Calculated properties

ScCrH₂ [Pmmm, no. 47] by PET-OMat-S (machine-learned potential) → atomic volume 10.1 Å3/atom
YAl2 [Fd-3m] by r2SCAN meta-GGA → atomic volume 20.2 Å3/atom
VTaO4 [Cmmm], at 5 GPa by PW91 → atomic volume 11.0 Å3/atom
CdPTe3 [C2/m], -2.25% uniaxial strain along [100] by PBE+D3(BJ) → atomic volume 29.6 Å3/atom
Ga₂Al₃N₄As [R3m, no. 160] by MACE-MPA-0 (machine-learned potential) → atomic volume 13.3 Å3/atom
ordered Hf₀.₅Zr₀.₅O₂ [P4̄m2, no. 115] by DFT (PBEsol) → atomic volume 10.9 Å3/atom
SrY2Si2 [P4mm], +2% uniaxial strain along [001] by SevenNet-0 (machine-learned potential) (remark: doubtful: it relaxed to a cell whose proportions differ from the given one's by over 8%) → atomic volume 36.4 Å3/atom
CdVO₃ [Cmmm, no. 65] by MACE-MPA-0 (machine-learned potential) → atomic volume 17.0 Å3/atom; vs experiment: CdVO3 (Pnma): volume 13.39 Å³/atom (diffraction)
ordered Al₀.₅InGa₀.₅O₃ [R3, no. 146] by SevenNet-0 (machine-learned potential) → atomic volume 11.3 Å3/atom
BP [Fm3̄m, no. 225] by GFN1-xTB (tight binding) → atomic volume 10.6 Å3/atom; vs experiment: BP (F-43m): volume 11.68 Å³/atom (diffraction)
PdNiSi₂ [Pmc2₁, no. 26] by DFT (PBEsol) → atomic volume 13.2 Å3/atom
ordered In₀.₅Ga₀.₅S [P6̄m2, no. 187], +1.5% uniaxial strain along [0001] by PBE+D3 → atomic volume 24.8 Å3/atom
ZrWHf2N4 [P-3m1] by DFT (PBE) → atomic volume 11.7 Å3/atom
ordered GeSe₀.₈Te₀.₂ [C2/m, no. 12], at 0.5 GPa by CHGNet 0.3.0 (machine-learned potential) (remark: doubtful: it relaxed to a cell whose proportions differ from the given one's by over 8%) → atomic volume 24.5 Å3/atom
Sc₃B₅N₈ [Pmm2, no. 25] by rev-vdW-DF2 → atomic volume 9.9 Å3/atom
ordered CuIn₀.₅Ga₀.₅O₂ [C2/m, no. 12] by r2SCAN meta-GGA → atomic volume 12.3 Å3/atom